| crystal | symmetry | method | E_form [eV atom⁻¹] | experiment |
|---|---|---|---|---|
| Mo3SiP5 | P31m | r²SCAN | -0.4 | - |
| AlOCl | Pmmn | r2SCAN+rVV10 | -2.7 | formation enthalpy = -794.8 kJ/mol (powder, 298 K, solution calorimetry) |
| BiIn | I4/mmm | r2SCAN+rVV10 | 0.1 | - |
| FeB-type HfB | Pnma | r²SCAN | -0.8 | HfB (phase not stated): formation enthalpy = -47 kcal/mol, or -1.02 eV/atom (298 K) |
| SnIr | P213 | GGA-PBEsol | -0.1 | - |
| BaBeSiO4 | Cm | r²SCAN | -3.2 | - |
| IrMgK3H6 | R-3m | r²SCAN | -0.3 | - |
| Ta2Pb2O7 | Cmc21 | HSE | -2.3 | - |